Calculated properties

r²SCAN+rVV10 run on BiInBr4 (C2/c, no. 15) finished: V/N = 36.4 Å3/atom
DFT-r2SCAN run on Al2(HPO3)3·4H2O (P2_1, no. 4) finished: V/N = 9.8 Å3/atom
r²SCAN+rVV10 run on C7H11KO9S (P-1, no. 2) finished: V/N = 9.6 Å3/atom
DFT-r2SCAN run on Na2TlCaF8 (Pmmm, no. 47) finished: V/N = 13.1 Å3/atom
r²SCAN+rVV10 run on CsUTaS6 (P312, no. 149) finished: V/N = 31.6 Å3/atom
r²SCAN+U run on BaCu4TiO(PO4)4 (P42_12, no. 90) finished: V/N = 12.2 Å3/atom; vs observed: volume 12.16 Å³/atom (294 K, diffraction)
r²SCAN+U run on Cu3(PO4)2·H2O (C2/c, no. 15) finished: V/N = 10.2 Å3/atom; vs observed: volume 10.33 Å³/atom (diffraction)
r²SCAN+rVV10 run on Sr6RhBi2 (P21/c) finished: V/N = 39.6 Å3/atom
DFT-r2SCAN run on SrPdIn3 (Pnma, no. 62) finished: V/N = 25.0 Å3/atom
DFT-r2SCAN run on Mg3In4 (Cmmm, no. 65) finished: V/N = 23.3 Å3/atom
r²SCAN+rVV10 run on AuSn3Te2 (I4/mmm) finished: V/N = 27.9 Å3/atom
r²SCAN+U run on Li2MnP2O7 (P2_1/c, no. 14) finished: V/N = 11.1 Å3/atom; vs observed: volume 11.08 Å³/atom (295 K, diffraction)
DFT-r2SCAN run on Ta2RhAu (P4/mmm) finished: V/N = 16.4 Å3/atom
r²SCAN+U run on CaBiMnO5 (P21/c) finished: V/N = 15.7 Å3/atom
DFT-r2SCAN run on BaCaFeN2 (C2/m, no. 12) finished: V/N = 19.7 Å3/atom
DFT-r2SCAN run on Hf5Mn4Zn (P4/mmm, no. 123) finished: V/N = 17.1 Å3/atom